Calculated properties

InGaN2 [P-4m2]; HSE06; theoretical smallest valence-to-conduction band gap at the same k-point: 1.547 eV; vs lab value: In0.5Ga0.5N (alloy, wurtzite, P63mc): band gap = 1.75 eV (film, 295 K, optical absorption)
tetragonal HfSnO4 [I41/a]; HSE06@PBE; theoretical smallest valence-to-conduction band gap at the same k-point: 4.535 eV